First-principles data

Compound & Symmetry & Case & Functional & Remark & Result & experimental value \\
\hline
C15 HfNi2 & Fd-3m & - & DFT (r2SCAN) & - & density of states within about 0.4 eV of the Fermi level 0.672 states/eV per atom & - \\
Ag2InSn & P2/m & 1 + 1 superlattice & PBE+D3(BJ) & - & density of states within about 0.4 eV of the Fermi level 0.340 states/eV per atom & - \\
tin & P6₃/mmc & - & DFT (r2SCAN) & doubtful & density of states within about 0.4 eV of the Fermi level 0.559 states/eV per atom & - \\
Mn₂S₂TeSe & Pm & superlattice, 1/1 stacking & DFT (r2SCAN) & - & density of states within about 0.4 eV of the Fermi level 0.310 states/eV per atom; spin polarisation near the Fermi level 50.68 %; largest spin moment on one atom 3.200 μB & - \\
CoNiSi4 & P4/mmm & - & AM05 & - & density of states within about 0.4 eV of the Fermi level 0.193 states/eV per atom & - \\
fcc iridium & - & - & DFT-PBE & - & density of states within about 0.4 eV of the Fermi level 0.992 states/eV per atom; Drude plasma energy (mean over directions) 10.37 eV; resistivity times mean free path, ρλ (mean over directions) 3.746 10⁻¹⁶ Ω m² & Ir (Fm-3m): product of resistivity and mean free path = 3.8 10⁻¹⁶ Ω m² (film, 295 K, by Fuchs' model, Fuchs-Sondheimer fit of resistivity against thickness) \\
Pt & Fm-3m & - & DFT (r2SCAN) & doubtful & density of states within about 0.4 eV of the Fermi level 1.466 states/eV per atom & - \\
Cu₃PtNiCo & P3m1 & superlattice, 1/1 stacking & DFT-PBEsol & - & density of states within about 0.4 eV of the Fermi level 0.750 states/eV per atom; spin polarisation near the Fermi level -51.07 %; largest spin moment on one atom 1.654 μB & - \\
Ti₂SiPb & Pmmm & - & DFT-PBEsol & doubtful: the cell's symmetry or starting geometry may have kept it from a lower structure & density of states within about 0.4 eV of the Fermi level 0.765 states/eV per atom & - \\
HgPtMgSi & P6₃mc & - & LAK & doubtful & density of states within about 0.4 eV of the Fermi level 0.369 states/eV per atom & - \\
Zr2CN & P-3m1 & 1 + 1 superlattice & PW91 & - & density of states within about 0.4 eV of the Fermi level 0.337 states/eV per atom & - \\
AlInB2Sb4 & P-4m2 & 1 + 1 superlattice & r2SCAN+D3(BJ) & - & density of states within about 0.4 eV of the Fermi level 0.079 states/eV per atom & - \\